First-principles data

Ba2SrSeO6 (space group Fm-3m), interstitial O | r2SCAN with HSE06 band edges (remark: further charges may be stable) | zero-phonon line energy E$_{ZPL}$ for capture of an electron by the defect with charge -1 1.01 eV | Franck–Condon relaxation energy on electron trapping by the -1 charge state 0.92 eV | mean phonon energy ħω for electron capture at q = -1 46 meV | lower bound to the Huang-Rhys S factor for electron capture at a centre in charge state -1 19.9 | classical barrier for nonradiative electron capture in the -1 charge state 0.00 eV
(110) C$_6$H$_{12}$Cl$_2$GeSe$_2$ surface (space group #36), outermost layer Cl, subsurface Cl, Ge, H, CH$_2$, 2 H, H, C, CSe and H, from the bulk band edges | HSE06 | CBM depth below vacuum 2.9 eV
NiNb$_3$S$_6$ (space group #182) | r²SCAN | atomic volume 17 Å³ per atom; vs lab value: volume = 17.12 Å³/atom (diffraction)
Ba$_3$(BO$_3$)As (space group #194), O antisite on the As site ($\mathrm{O_{As}}$) | r2SCAN with HSE06 band edges | (+/0) CTL above the VBM 1.27 eV | (+/0) CTL below the CBM 1.03 eV | (0/−) CTL above the VBM 2.00 eV | (0/−) CTL below the CBM 0.30 eV
(110) La$_2$Ni$_3$ surface (space group #64), outermost layer Ni, subsurface LaNi and, on the other side, outermost layer LaNi, subsurface LaNi | r²SCAN | averaged surface energy E$_{surf}$ 1.08 J m⁻² | mean surface stress (f$_{xx}$ + f$_{yy}$)/2 (tension positive) 2.0 N/m
Cs$_3$LiTi$_7$O$_{16}$ (space group #1), Ti vacancy defect ($\mathrm{Vac_{Ti}}$), under growth conditions most conducive to the defect, on the 1a site at (0.2, 0.1, 0.62) | r2SCAN with HSE06 band edges | ΔE$_f$(q = +4) with the Fermi energy at the VBM 2.21 eV | ΔE$_f$(q = +3) with the Fermi energy at the VBM 2.25 eV | ΔE$_f$(q = +1) with the Fermi energy at the VBM 4.10 eV | ΔE$_f$(q = 0) with the Fermi energy at the VBM 5.45 eV | ΔE$_f$(q = -1) with the Fermi energy at the VBM 6.86 eV | ΔE$_f$(q = -4) with the Fermi energy at the VBM 12.28 eV
KSi$_2$P$_3$ (space group #15), Dy incorporated on the K sublattice ($\mathrm{Dy_{K}}$), Wyckoff position 8f (0.17, 0.44, 0.43), at the chemical potential limit most favorable to the defect | r2SCAN with HSE06 band edges (remark: further charges may be stable) | ΔE$_f$(q = +2) with the Fermi energy at the VBM -0.08 eV | ΔE$_f$(q = +1) with the Fermi energy at the VBM 1.54 eV
(10$\bar{1}$1) Zr$_2$Ru$_3$Sb$_2$ surface (space group #160), outermost layer a half layer of Sb, subsurface Zr, from the bulk band edges | HSE06 | VBM depth below vacuum 3.7 eV
rock-salt TiC (space group Fm-3m), dilute Hf solute on Ti's site | r²SCAN | solution energy E$_{sol}$ at solute saturation 0.45 eV | solute-induced volume change 5.2 Å³ per solute atom
AgCuAl2S4 (space group I-42m), Cu on Al's site, in the growth that favours it most | r2SCAN with HSE06 band edges | formation energy ΔE$_f$ with the Fermi level at the center of the bandgap -0.01 eV
CdCu2GeS3Se(11-2) (space group #8), Se termination above Ge, from the bulk band edges | HSE06 | VBM depth below vacuum 5.7 eV
ordered Zr$_{0.5}$Ti$_{0.5}$O$_2$ (space group #13), Al incorporated on the Ti sublattice ($\mathrm{Al_{Ti}}$) | r2SCAN with HSE06 band edges | full width at half maximum of the emission band at 300 K for electron capture at charge 0 0.66 eV
SnO (space group #31), Li at an interstitial site ($\mathrm{Li_{i}}$) | r2SCAN+rVV10 with HSE06 band edges | (+/0) CTL above the VBM 2.04 eV | (+/0) CTL below the CBM 0.04 eV
WOF$_4$ (space group #79), F self-interstitial ($\mathrm{F_{i}}$) | DD-RSH-CAM | (0/−) CTL above the VBM 5.43 eV | (0/−) CTL below the CBM 3.61 eV
RbZn(HSeO$_3$)$_2$Cl (space group #13), H vacancy defect ($\mathrm{Vac_{H}}$), under the most favorable growth conditions for the defect | r2SCAN with HSE06 band edges (remark: further charges may be stable) | ΔE$_f$(q = 0) with the Fermi energy at the VBM 0.79 eV | ΔE$_f$(q = -1) with the Fermi energy at the VBM 3.19 eV
beta-K2SO4-type Ba$_2$SiO$_4$, F incorporated on the O sublattice ($\mathrm{F_{O}}$), on the 4c site with fractional coordinates (0.19, 0.25, 0.43) | r2SCAN with HSE06 band edges | (+/−) CTL above the VBM 4.86 eV | (+/−) CTL below the CBM 1.57 eV